Within hybrid DFT (HSE06), BePb3S4 (I-42m) is found to have a calculated E_g of 0.87 eV.

Within AM05, LiCN (Cc) (at 0.5 GPa) is found to have a calculated E_g of 4.81 eV.

Within SCAN0, KLiNb2O6 (Amm2) is found to have a calculated E_g of 4.83 eV.

Within r²SCAN-L, Re2WS4Te2 (P3m1) is found to have a calculated E_g of 0.00 eV.

Ir2ZrSiGe (I4mm) (-4.5% uniaxial strain along [001]) was studied in DFT (r2SCAN), where its calculated E_g equals 0.00 eV.

Within hybrid DFT (HSE06), ZnHgSSe (P63mc) is found to have a calculated E_g of 1.25 eV.

Experimentally, GaTe0.5Se0.5 (alloy, monoclinic, C2/m) has a band gap of 1.8 eV (nanostructure, photoluminescence). Within HSE06+D3, Ga2TeSe (P-3m1) (at 4 GPa) is found to have a calculated E_g of 0.92 eV.

Within hybrid DFT (HSE06), Ca2Co2O5 (P4/mmm) (remark: not the ground state) is found to have a calculated E_g of 0.00 eV.

TlCaSbCl6 (P312) (on the lattice of CsCaSbCl6) was studied in hybrid DFT (HSE06), where its calculated E_g equals 4.07 eV.

Co6NiGe (P-6m2) (-0.75% biaxial strain in the (0001) plane) was studied in DFT (r2SCAN), where its calculated E_g equals 0.00 eV.

FeAcO6I (P312) was studied in DFT-PBEsol, where its calculated E_g equals 0.35 eV.

Pd4Ge (P4/nbm) was studied in r²SCAN+SOC, where its calculated E_g equals 0.00 eV.

Within DFT-PBEsol, TaW2B4 (Immm) (+1.12% shear strain between [100] and [010]) is found to have a calculated E_g of 0.00 eV.

Within DFT (r2SCAN), Li2Ba2AsBi (P-6m2) is found to have a calculated E_g of 1.03 eV.

TaLi7O6 (R3) was studied in evGW0@r²SCAN, where its calculated E_g equals 7.37 eV.

Within hybrid DFT (HSE06), NiPdTi2Si4 (Pm) (-3.6% uniaxial strain along [010]) is found to have a calculated E_g of 0.00 eV.